DFT results

Na2MgSnTe4 [I-4, #82] by r2SCAN+rVV10 => cell volume per atom 36.0 A^3/atom
K2AgNbO4 [Amm2] by r2SCAN+rVV10 => formation energy per atom -2.10 eV/atom
K2ZnMo2O8·2H2O [P-1, #2] by HSE06 => theoretical direct band gap 5.76 eV
BeSiN2 [P-4m2, #115] by HSE06 => theoretical E_gap 4.71 eV
LuY2IrI3 [P21/m, #11] by r2SCAN+rVV10 => D_calc 7.00 g/cm³, E_hull (compound itself excluded from the hull) 35 meV per atom, E_coh per atom 4.89 eV/atom, density of states at the Fermi energy 0.34 per eV per atom
RbBO2 [Fd-3m, #227] by PBEsol => cell volume per atom 10.6 A^3/atom [lab value: RbBO2 (R-3c): volume 16.12 Å³/atom (293 K, diffraction)]
SO4Br2 [Fdd2, #43] by r2SCAN+rVV10 => formation energy per atom -0.60 eV/atom
K2Pb2O3 [I213, #199] by r2SCAN => D_calc 5.96 g/cm³, E_hull (compound itself excluded from the hull) -55 meV per atom, E_coh per atom 3.69 eV/atom [lab value: density 5.98 g/cm³ (cubic)]